B1 AgCl, +1.5% uniaxial deformation along [110], cell otherwise fixed | PBEsol | theoretical direct band gap: 2.989 eV [expt.: unstrained AgCl (Fm-3m): smallest direct gap 5.1 eV (roughly, at an unstated temperature, from the absorption edge)]
Sn2Ge2SeTe3 [Pm, #6], uniaxially strained by -1.5% along [100] | LDA (remark: doubtful: the gap is so narrow that the bands may be crossed or inverted) | theoretical bandgap: 0.14 eV
La2TiGaO6 [P4/mmm], at 5 GPa | PBE (remark: doubtful) | spin polarization near the Fermi level: 61.11 %
Y2CrCoO6 [P-6m2] | MACE-MPA-0 (machine-learned potential) | GH: 52.26 GPa | Hill Young's modulus EH: 140.7 GPa | stiffness matrix element C11: 201.8 GPa | stiffness matrix element C12: 116.1 GPa | stiffness matrix element C13: 131.5 GPa | stiffness matrix element C33: 212.8 GPa
zinc-blende HgSe [F-43m] | r2SCAN+D3(BJ) | V/N: 29.2 Å³/atom [expt.: volume 28.15 Å³/atom (diffraction)]
γ-Si3N4 [Fd-3m, #227] | r2SCAN (remark: doubtful) | direction-averaged hole mass mh (harmonic mean): 0.772 m0
4H-ZnS | LDA | total energy with respect to the R3m structure: 0.59 meV per atom
TiPdAgIn [F-43m, #216], pressurized to 4 GPa | PBEsol | V/N: 16.3 Å³/atom
ZnSnO2 [Imma, #74], pressurized to 2 GPa | PBE | theoretical bandgap: 1.29 eV
Pb2ZrSnO6 [Cm, #8] | PBE | theoretical direct band gap: 2.616 eV
MgAg5VO6 [P-31c, #163] | PBE+U | unit-cell edge length a: 5.611 Å | c-axis lattice parameter: 12.53 Å
In2TeS [Fmmm, #69], uniaxially strained by -0.8% along [001] | PET-MAD-S 1.6 (machine-learned potential) | energy difference ΔE with respect to the unstrained lattice: 0.141 meV per atom | uniaxial stress σ (positive in tension): -0.201 GPa
InGaN2 [P-4m2, #115], uniaxially strained by +4.5% along [001] | PBEsol | unit-cell edge length a: 3.283 Å | c-axis lattice parameter: 4.999 Å | density ρ: 6.552 g/cm³ | mean distance to the closest neighbouring atom: 2.022 Å | shortest center-to-vertex distance in the Ga coordination polyhedron: 1.979 Å | maximum first-shell bond length around gallium: 1.979 Å
GeSiN2O [Cc], -1.5% biaxial strain in the (001) plane | PBE (remark: doubtful) | direction-averaged hole mass mh (harmonic mean): 2.646 m0
Fe2CoNi [P4/mmm, #123] | PBEsol | V/N: 11.0 Å³/atom
NbSiC2 [P3m1, #156], P3m1-ordered, unlike-pair fraction 12% | PBEsol | E_form: -0.02 eV per atom
Fe3In2 [R-3m, #166] | PBE | magnetic moment per atom: 1.26 Bohr magnetons per atom
Ti2PtPdSi4 [Pm, #6], uniaxially strained by +2% along [010] | r2SCAN | DOS within ~0.2 eV of EF: 0.379 states/eV per atom | energy difference ΔE with respect to the unstrained lattice: 1.696 meV per atom | uniaxial stress σ (positive in tension): 2.013 GPa
CoNi3Si8 [Pmmm, #47], -1.5% biaxial strain parallel to (001) | PET-OMat-S (machine-learned potential) | V/N: 12.9 Å³/atom
Sr2HfZrO6 [P4/mmm, #123] | SevenNet-l3i5 (machine-learned potential) | E_form: -3.28 eV per atom
Pd2Si [Pnma] | SevenNet-0 (machine-learned potential) | GH: 25.67 GPa | Hill Young's modulus EH: 73.27 GPa | Poisson's ratio (Hill): 0.427 | isotropic aggregate VP: 4.694 km s⁻¹ | vt (polycrystal): 1.674 km s⁻¹ | Debye temperature derived from elastic moduli: 231.9 K [expt.: Pd2Si (P-62m): Debye temperature 337 K (calorimetric, low-temperature specific heat)]
spinel CoCr2O4 [Fd-3m, #227] | LDA | magnetic moment per atom: 0.43 Bohr magnetons per atom [expt.: saturation moment per atom 0.0257 μB (spinel)]
InGaSb2 [P3m1], -3% uniaxial strain along [11-20], other dimensions held | PET-OMAD-S (machine-learned potential) (remark: without LO-TO splitting) | maximum zone-center phonon frequency (no LO-TO splitting): 207 cm-1
MgZn2O3 [P63mc, #186] | PBE+D3(BJ) | theoretical direct band gap: 1.324 eV [expt.: MgZn2O3 (alloy, P63mc): band gap 3.99 eV (film, optical transmission)]
Mg4InNbO8 [I-4, #82] | r2SCAN | theoretical direct band gap: 3.223 eV
Hf3TiO8 [P-43m, #215] | r2SCAN | V/N: 10.7 Å³/atom
orthorhombic CrVO4, uniaxially strained by -1.5% along [001] | SCAN | CBM effective mass: 1.12 m0
YCo2Si2 [I4/mmm, #139] | r2SCAN | DOS within ~0.2 eV of EF: 0.446 states/eV per atom
Ga3NAs2 [P3m1, #156] | PBEsol | DOS within ~0.2 eV of EF: 0.100 states/eV per atom
TaAl [P-6m2, #187] | EAM (force field) (remark: doubtful: it relaxed to a cell whose proportions differ from the given one's by over 8%) | total energy with respect to the CuPt structure type: -2.47 meV per atom
Pd2NiGa [Pmm2, #25] | LDA | E_form: -0.32 eV per atom
GaAlN2 [R-3m, #166] | PBEsol | density ρ: 5.849 g/cm³ | mean distance to the closest neighbouring atom: 2.055 Å | unit-cell edge length a: 2.925 Å | c-axis lattice parameter: 14.33 Å | mean Ga-site bond distance (CN = 6): 2.098 Å